Simulation summary

monoclinic TiSn3S4Se4 in C2/m, No. 12, neutral tin-on-selenium antisite, 24-atom cell, from the pure elements / GGA-PBEsol / energy of formation: 0.0 eV
orthorhombic Ba2PdO3 in Immm, No. 71, fluorine on the oxygen site (next to 1 Pd), 1 in 15 / LDA (remark: doubtful: it includes the strain energy of another functional's geometry) / substitution energy: -1.4 eV
hexagonal BN in P-6m2, No. 187, 2D form, 2 layers / SCAN (remark: doubtful) / ionization potential (IP): 6.1 eV
tetragonal ordered Ga0.5Al0.5P in P-4m2, No. 115, neutral gallium vacancy, 32-atom cell, from the pure elements / PBE+D3 / energy of formation: 4.7 eV
trigonal SnGe6Pb in P3m1, No. 156, gallium on the germanium site (site 4 of 6), 1 in 24 / LDA / density of states within about 0.4 eV of the Fermi energy: 0.123 states/eV per atom
monoclinic Ga2Al2SiO8 in C2/m, No. 12, neutral oxygen vacancy (next to 1 Ga and 2 Si), 26-atom cell, from the pure elements / GGA-PBEsol / energy of formation: 4.9 eV
rhombohedral ScAlO3 in R32, No. 155, zinc on the aluminum site, 1 in 8 / LAK / total spin magnetic moment of the cell: 1 Bohr magnetons / highest spin magnetic moment among all atomic sites: 0.122 Bohr magnetons
CoTe2 in P-3m1, sheet, 1 layer / rev-vdW-DF2 / work function: 5.1 eV
rhombohedral GeSe / rev-vdW-DF2 / atomic volume: 23 Å³ per atom; vs experiment: GeSe (Pnma): volume 22.57 Å³/atom (diffraction)
tetragonal MnCo in P4/mmm, No. 123 / GGA-PBEsol / density of states within about 0.4 eV of the Fermi energy: 1.336 states/eV per atom / spin polarization near the Fermi level: 20.57 % / polycrystalline shear modulus in the Voigt-Reuss-Hill approximation: 183.4 GPa / E_Hill: 452.8 GPa / highest spin magnetic moment among all atomic sites: 0.802 Bohr magnetons / Poisson's ratio (Voigt–Reuss–Hill average): 0.235
Hf4ZrN5 in I4/mmm / LDA / density of states within about 0.4 eV of the Fermi energy: 0.297 states/eV per atom
monoclinic CdHgZn2Se4 in Pm, No. 6 / GGA-PBE / ρ: 5.894 g/cm³ / average nearest-neighbour interatomic distance: 2.535 Å / average distance from Cd to its 4 nearest neighbors: 2.649 Å / average distance from Hg to its 4 nearest neighbors: 2.671 Å
monoclinic Ge6Si in C2/m, No. 12 / GGA-PBE / lattice parameter a: 17.59 Å / length of lattice vector b: 4.041 Å / unit-cell parameter c: 9.888 Å / ρ: 4.727 g/cm³ / average nearest-neighbour interatomic distance: 2.454 Å / conventional-cell β: 111.9 deg
orthorhombic In2GaAs2Sb in Imm2, No. 44, (010) facet, 12.9 Å film / r²SCAN / conduction band minimum below the vacuum level: 3.9 eV
monoclinic ScGaAl2N4 in Pm, No. 6, under +1.6% of biaxial strain in the (001) plane ({10-10} on the underlying hexagonal axes) / r²SCAN / calculated largest spacing between adjacent energy levels near the Fermi level: 3.352 eV / calculated energy gap between occupied and unoccupied states: 3.352 eV
monoclinic Li3AlGa2S3Se3 in Cm, No. 8, (010) facet, 5.5 Å film / GGA-PBEsol / conduction band minimum below the vacuum level: 3.5 eV
monoclinic OsRuAs4 in P2/m, No. 10, neutral arsenic vacancy (next to 1 As, 2 Os and 1 Ru), 24-atom cell, from the pure elements / GGA-PBEsol (remark: doubtful: it includes the strain energy of another functional's geometry) / energy of formation: 3.7 eV
pyrite-type ZnSe2, chlorine on the selenium site, 1 in 16 / GGA-PBEsol (remark: doubtful) / total spin magnetic moment of the cell: 0.407 Bohr magnetons / highest spin magnetic moment among all atomic sites: 0.130 Bohr magnetons
tetragonal ScN in I4/mmm, No. 139, neutral nitrogen interstitial, under -3% of biaxial strain in the (001) plane, 32-atom cell / GGA-PBE / total spin magnetic moment of the cell: 1.068 Bohr magnetons / highest spin magnetic moment among all atomic sites: 0.172 Bohr magnetons
hexagonal TaWS4 in P-6m2, No. 187, neutral tantalum-on-tungsten antisite, 24-atom cell / PBE+D3(BJ) / average displacement of first-nearest-neighbor atoms away from the defect site: 0.027 Å / largest displacement of a host atom: 0.029 Å
cubic NiS in Fm-3m, No. 225 / GGA-PBE / density of states at the Fermi energy: 0.703 states/eV per atom / Fermi-surface average of vF: 6.584 10⁵ m/s
C40 TaSi2 in P6_422, No. 181, (0001) facet, 4.4 Å film / GGA-PBEsol / work function: 4.4 eV; vs experiment: TaSi2 (P6222): work function 4.71 eV (298 K)
orthorhombic ordered Ge0.5Si0.5O2 in Cmmm, No. 65, (010) facet, 9.2 Å film / HSE06@PBE / conduction band minimum below the vacuum level: 4.9 eV
rhombohedral Sc2OSeTe in R3m, No. 160, (11-20) facet, 3.7 Å film / r²SCAN / conduction band minimum below the vacuum level: 4.1 eV
orthorhombic TiPtSi in Pnma, No. 62, (001) facet, 14.7 Å film / PET-MAD-S 1.6+D3(BJ) (machine-learned potential) / surface formation energy: 2.8 J/m^2
SrAgCoAs2 in P4/nmm, (100) surface, 6.5 Å film / GGA-PBE / work function: 3.8 eV
CoSn2, (101)-oriented film, about 8 Å thick / GGA-PBEsol / lattice parameter a: 5.196 Å / length of lattice vector b: 5.196 Å / average nearest-neighbour interatomic distance: 2.578 Å / vertical distance between the top and bottom atoms: 6.787 Å
ordered W0.5Mo0.5Te2, bromine on the tellurium site (next to 2 Mo and 1 W) in a sheet, 6.25% Br / HSE (remark: doubtful) / total spin magnetic moment of the cell: 0.500 Bohr magnetons / highest spin magnetic moment among all atomic sites: 0.247 Bohr magnetons
triclinic ordered ZnSe0.75Te0.25 in P1, No. 1 / HSE06@PBE / calculated energy gap: 1.9 eV
rhombohedral Al2O3 in R-3, No. 148, neutral aluminum vacancy (site 1 of 3), 40-atom cell / r²SCAN / total spin magnetic moment of the cell: 3 Bohr magnetons / highest spin magnetic moment among all atomic sites: 0.320 Bohr magnetons
monoclinic ordered SnS0.5Se1.5 in Pc, No. 7 / rev-vdW-DF2 / atomic volume: 25 Å³ per atom
monoclinic Ta2NbVO10 in Pm, No. 6 / revPBE / calculated energy gap: 1.6 eV